First-principles data

Formula, Symmetry, experimental value, Theory, Remark, Volume per atom [Å^3/atom]
Sc₂Y₂As₂BiSb, Pm, -, PBEsol, -, 24
Pd₂Ga₃, C2/m, -, PBEsol, -, 16
ordered GaSe₀.₅S₀.₅, Imm2, -, rev-vdW-DF2, -, 23
MgZn2Te3, Cmc21, -, r2SCAN, -, 30
SrCuSF, P4/nmm, volume = 16.94 Å³/atom (diffraction), PET-MAD-S 1.6 (machine-learned potential), -, 17
Hf₅MnSb₂, I4/mcm, -, PBEsol, -, 20
Ni5Cu2, C2/m, -, HSE06, doubtful, 12
Hg2Zn3S3Te2, Cm, -, r2SCAN, -, 26
V₂WSi₂, P4/mbm, -, r2SCAN, -, 13
Ca₄As₂BrI, R3̄m, -, r2SCAN, -, 30
HfRe₂S₃Se₂Te, Cm, -, r2SCAN+rVV10, -, 21
MnFeTi₃O₈, Cm, -, MACE-MPA-0 (machine-learned potential), not the ground state, 12
Sr₅V₄O₁₅, P3̄m1, -, HSE06, -, 12
ordered Hg₀.₂Zn₀.₈Te, Imm2, -, HSE06, -, 30
PtNiSi₂, P2₁/m, -, PBEsol, -, 13
Zr₃TaW₈, P3m1, -, PBEsol, -, 18
Ti₃Mn₅, Im3̄m, -, MACE-MPA-0 (machine-learned potential), -, 13
Sr₂Ni₄Mg₃Zn₃, Cmmm, -, r2SCAN-L, -, 18
Cs₂Se, Fdd2, -, PBEsol, -, 46
Hf₅NbPd₄Al₆, Amm2, -, HSE06, -, 18
Mg₂InPN₄, Pmn2₁, -, PBEsol, -, 12
Sc₂CuGe₂, C2/m, -, PBEsol, -, 17
LaAg₂Al₂, P4/nmm, -, PBEsol, -, 21
LaPd₄Pt₂Sb, P4̄m2, -, PET-MAD-S 1.6 (machine-learned potential), -, 18
PbSbO₂I, Cmcm, -, MS0, -, 22
Ru₃RhPt₂, P3m1, -, r2SCAN, -, 14
BSi₂P, I4̄2d, -, r2SCAN+D3(BJ), -, 15
IrNiCu₂, P4mm, -, SevenNet-l3i5 (machine-learned potential), -, 13
Ti₆PtGe₂, P6̄2m, -, PET-OMat-S (machine-learned potential), -, 17
Mg₃Au₂Ag₂, R3̄m, -, EAM (force field), -, 19
NaMg₂AlSe₄, I4̄2m, -, vdW-DF2, -, 28
PbZnCd₂SSe₃, Pm, -, PET-OMAD-S (machine-learned potential), -, 27